Formula  Symmetry  Case  Theory  Remark  Result  measured
AgAuBa2Bi2  No. 187  -  MACE-MPA-0 (machine-learned potential)  -  V/N 33.5 Å3/atom  -
Sb2Te3  -  sheet  PBE+D3(BJ)  -  calculated E_gap 0.82 eV  -
luzonite-type Ga3InP4  P-43m  -  PBE+D3  -  formation energy from the elements -0.38 eV per atom  -
GeO4Zr  No. 119  -  DFT-LDA  -  V/N 12.2 Å3/atom  GeO4Zr (I41/a): volume = 10.41 Å³/atom (diffraction)
PbCdSe2  Pmn21  -  DFT (PBEsol)  doubtful: it includes the strain energy of another functional's geometry  formation energy from the elements -0.45 eV per atom  -
GaLiMg6O8  No. 123  +2% [110] uniaxial strain  DFT (PBE)  -  me* 0.42 m_e  -
S5Ta2  No. 12  at 1 GPa  DFT (PBEsol)  -  V/N 24.4 Å3/atom  -
2H-S2Sn  -  under biaxial strain of -0.8% in the (0001) plane  PBE+D3(BJ)  -  lowest zone-center optical phonon frequency (negative if imaginary) 202.7 cm-1; mean high-frequency relative permittivity 7.953  unstrained S2Sn (P-3m1): electronic permittivity = 5.7 (along c, infrared reflectivity)